First-principles data

monoclinic aluminum monoselenide (AlSe) [C2/m], 2D sheet, 5 layers
functional: LDA
directionally averaged hole effective mass (harmonic mean): 0.836 mₑ

rutile vanadium dioxide, In_V, 1 in 8
functional: PBE
lattice parameter a: 4.615 Å
lattice constant c: 2.916 Å
mean distance between the dopant and its 6 nearest neighbours: 2.150 Å
relative change in volume per atom: 3.711 %

δ-gallium selenide, 2D sheet, 4 layers
functional: r2SCAN+D3(BJ)
IP: 5.48 eV
experimental value: GaSe (phase not stated): ionisation energy 5.4 eV

rhombohedral ordered In₀.₂₅Al₀.₇₅As₀.₂₅Sb₀.₇₅ [R3m]
functional: LDA
enthalpy of formation: -0.20 eV per atom

inverse Heusler Mn2CoAl [F-43m]
functional: SCAN
magnetic moment: 1.97 μB/atom
experimental value: saturation moment per atom 0.5 μB (polycrystal, 5 K, SQUID magnetometry)

HfZrS4 [P2/m]
functional: PBE+D3(BJ)
cell volume per atom: 21.7 A^3/atom

GeSi4 [C2/m], (100) surface, 11.3 Å film, hydrogen-capped
functional: PBEsol
surface formation energy with respect to the bulk and H₂ molecules: 0.206 J/m2

hexagonal HfTaN₂ [P6̄m2], O_N, 1 in 18
functional: LDA
mean density of states in a window of roughly ±0.4 eV centred on E_F: 0.316 states/eV per atom

rock-salt zirconium nitride [Fm3̄m], Nᵢ[0], 32-atom cell, N-rich
functional: r2SCAN+rVV10
remark: doubtful: it includes the strain energy of another functional's geometry
E_form: 2.46 eV

Ti, (0001) film, about 9 Å thick, with Nb for the outermost Ti
functional: PBEsol
mean density of states in a window of roughly ±0.2 eV centred on E_F: 1.756 states/eV per atom

orthorhombic Ti₄PdPt₃Sn₂Si₂ [Cmm2]
functional: r2SCAN
directionally averaged hole effective mass (harmonic mean): 0.752 mₑ
energy of mixing ΔE_mix (reference states: Ti₄PdPt₃Sn₄ and Ti₄PdPt₃Si₄, both in space group P4̄3m): 25.00 meV/atom

wurtzite indium antimonide [P6₃mc], (112̄0) surface, 9.4 Å film
functional: PBE+D3
E_vac − E_CBM: 3.71 eV
experimental value: InSb (F-43m): electron affinity 4.59 eV (300 K)

alpha-magnesium antimonide, Ga_Mg (7-fold site), 1 in 27
functional: PBEsol+D3(BJ)-ATM
remark: doubtful
ΔE_sub: 0.85 eV

TaNbAsP [Pc], (010) surface, 14.5 Å film
functional: PBE
mean nearest-neighbor separation: 2.530 Å
film thickness t from the outermost nuclear positions: 13.73 Å
shortest interatomic distance d_min: 2.389 Å

β-Y2Si2O7 [C2/m], (110) surface, 5.4 Å film
functional: PBE
E_vac − E_CBM: 2.40 eV

trigonal ordered MoSe₁.₅Te₀.₅ [P3m1], Mo_Se[0] (site 1 of 3), 24-atom cell
functional: HSE06
calculated largest gap near E_F: 0.742 eV
calculated gap between the highest occupied and lowest unoccupied levels: 0.742 eV
M_tot per cell: 2 μ_B
largest on-site spin moment: 2.039 μ_B
experimental value: MoSe1.5Te0.5 (alloy, P63/mmc): optical gap 1.42 eV (1 layer, photoluminescence peak)

hexagonal tungsten phosphide (WP) [P6̄m2], S_P, 25% S
functional: r2SCAN
mean density of states in a window of roughly ±0.4 eV centred on E_F: 0.353 states/eV per atom

CdInGaSe4 [I-4]
functional: r2SCAN
conduction-band effective mass: 0.15 mₑ

orthorhombic Ti₂CrN₃ [Immm], (001) surface, 4.4 Å film
functional: r2SCAN
magnetic moment: 0.42 μB/atom

MoSeTe [Pm], sheet, 2 layers
functional: optB88-vdW
remark: doubtful
E_vac − E_CBM: 4.00 eV

LaYAl2O6 [Imm2], Sc substituting for La, 1 in 4
functional: PBEsol
ΔE_sub: 1.12 eV

cristobalite-type boron arsenate [I4̄], V_B[0], 30-atom cell
functional: PBEsol
avg. 1NN radial relaxation around the defect (+ outward, − inward): 0.011 Å
greatest distance moved by any host atom: 0.243 Å

indium nitride (InN), slab model of the (110) surface, about 8 Å thick
functional: HSE03
remark: doubtful: this k-mesh is coarse for a metal
E_vac − E_F: 4.68 eV

rhombohedral ordered PbS₀.₆Se₀.₄ [R3̄m], (112̄0) surface, 8.5 Å film
functional: PBE
remark: doubtful: it includes the strain energy of another functional's geometry
γ_surf: 0.27 J/m2

Zr₂InC MAX phase [P6₃/mmc], V_In[0], 32-atom cell, from the pure elements
functional: PET-MAD-S 1.6 (machine-learned potential)
E_form: 2.62 eV

orthorhombic ordered ZnS₀.₅Se₀.₅ [Pmc2₁]
functional: PBE0@PBE
calculated smallest valence-to-conduction band gap at the same k-point: 3.591 eV

TiMo [Cmmm], neutral Ti vacancy, 32-atom cell
functional: r2SCAN
mean density of states in a window of roughly ±0.4 eV centred on E_F: 1.028 states/eV per atom

NaCl-type tin selenide, (110) surface, 14.7 Å film
functional: HSE03
E_vac − E_F: 4.34 eV
experimental value: SnSe (Pnma): work function 3.9 eV

InGa4P5 [I-4]
functional: PBEsol
enthalpy of formation: -0.36 eV per atom

1T-tin diselenide [P3̄m1]
functional: HSE06
calculated largest gap near E_F: 1.109 eV
calculated gap between the highest occupied and lowest unoccupied levels: 1.109 eV
experimental value: band gap 1.02 eV

Nb4W8TaMo [Amm2]
functional: PBE
enthalpy of formation: -0.07 eV per atom

tetragonal ordered Ba₀.₅Sr₀.₅Cl₂ [P4/mmm]
functional: PBEsol+D3
enthalpy of formation: -2.83 eV per atom